DFT results

Y$_2$OsPt$_3$Si$_4$ (space group P$\bar{4}$m2, no. 115); PET-OMat-S (machine-learned potential); volume 17.1 Å³/atom
ScOI (space group C2/m, no. 12); rVV10; volume 22.7 Å³/atom
CaFePdGe2 (space group I-4m2); PET-OMat-S (machine-learned potential) (remark: not the ground state); volume 17.9 Å³/atom
MgGaF$_5$ (space group C2/c, no. 15), (100) plane strained biaxially by -2.4%; r2SCAN; volume 11.2 Å³/atom
TiV$_2$Cr (space group Immm, no. 71); HSE06; volume 13.5 Å³/atom
zinc-blende ZnSe (space group F$\bar{4}$3m, no. 216); PET-MAD-S 1.6 (machine-learned potential); volume 22.7 Å³/atom; vs experiment: volume 22.76 Å³/atom (diffraction)
Ti$_6$CuRhPt$_4$ (space group Fmmm, no. 69); PBEsol (remark: doubtful: it relaxed to a cell whose proportions differ from the given one's by over 8%); volume 14.7 Å³/atom
Al5P4Sb (space group R3m); r2SCAN; volume 22.1 Å³/atom
Al (space group Pm$\bar{3}$n, no. 223); PBEsol; volume 16.6 Å³/atom; vs experiment: Al (Fm-3m): volume 16.60 Å³/atom (diffraction)
Pd$_5$CuCd$_4$ (space group P4/mmm, no. 123), uniaxial [110] strain of +1.5%; r2SCAN; volume 16.4 Å³/atom
SmSI (space group R$\bar{3}$m, no. 166); PET-OMat-S+D3(BJ) (machine-learned potential); volume 32.1 Å³/atom; vs experiment: volume 32.46 Å³/atom (diffraction)
Zn$_2$InSb$_2$ (space group I4/mmm, no. 139), (110) plane strained biaxially by -1.2%; PBEsol; volume 23.5 Å³/atom
CaCePd2As2 (space group Pnnm); MACE-MPA-0 (machine-learned potential); volume 21.2 Å³/atom
Cd$_2$Mg$_3$S$_3$Se$_2$ (space group Imm2, no. 44), (010) plane strained biaxially by +1.6%; PBEsol; volume 25.2 Å³/atom
Mg$_2$AlSi$_2$ (space group Immm, no. 71); LDA; volume 17.8 Å³/atom
Ni$_7$Cu$_2$ (space group C2/m, no. 12); r2SCAN; volume 10.7 Å³/atom
UAsS (space group I4/mmm, no. 139); MACE-MPA-0 (machine-learned potential); volume 20.2 Å³/atom; vs experiment: UAsS (P4/nmm): volume 20.18 Å³/atom (diffraction)
ZnHg$_4$Se$_2$Te$_3$ (space group I$\bar{4}$m2, no. 119), (001) plane strained biaxially by -0.5%; PBEsol; volume 30.9 Å³/atom
V$_6$C$_3$N (space group R3, no. 146); PBEsol; volume 9.9 Å³/atom
orthorhombic SrCuO$_2$, uniaxial [010] strain of -2%; MACE-MPA-0 (machine-learned potential); volume 13.8 Å³/atom
Ti$_4$CdAg (space group Pmmn, no. 59); r2SCAN; volume 17.6 Å³/atom
SiGe (space group P$\bar{4}$m2, no. 115), (100) plane strained biaxially by +0.5%; Tersoff (force field); volume 21.4 Å³/atom
CoAuCuBi$_3$ (space group P$\bar{3}$m1, no. 164), (11$\bar{2}$0) plane strained biaxially by -0.8%; MACE-MPA-0 (machine-learned potential); volume 22.3 Å³/atom
CrSe (space group P6$_3$/mmc, no. 194); MACE-MPA-0 (machine-learned potential); volume 19.1 Å³/atom; vs experiment: volume 17.97 Å³/atom (diffraction)
V$_3$PtB$_4$ (space group Pmmm, no. 47), (001) plane strained biaxially by -3%; r2SCAN; volume 9.2 Å³/atom
Li$_2$GeS$_3$ (space group Imm2, no. 44); PBEsol; volume 20.1 Å³/atom
C$_{26}$H$_{18}$Se$_2$ (space group P$\bar{1}$, no. 2), at 4 GPa; rVV10; volume 8.8 Å³/atom; vs experiment: C26H18Se2 (P-1) at ambient pressure: volume 11.06 Å³/atom (292 K, diffraction)
chalcopyrite LiInTe$_2$; PET-OMAD-S+D3(BJ) (machine-learned potential); volume 30.7 Å³/atom
Cd2SnHg3Te6 (space group Cm), at 2 GPa; r2SCAN; volume 27.8 Å³/atom
Ta$_4$Os$_2$NiPdSn$_4$ (space group I$\bar{4}$, no. 82); PET-OMat-S+D3(BJ) (machine-learned potential); volume 19.3 Å³/atom
MgLaNi$_2$Sb$_2$ (space group P$\bar{3}$m1, no. 164); SCAN; volume 19.8 Å³/atom
V3GaC (space group Pm-3m); TPSS; volume 12.5 Å³/atom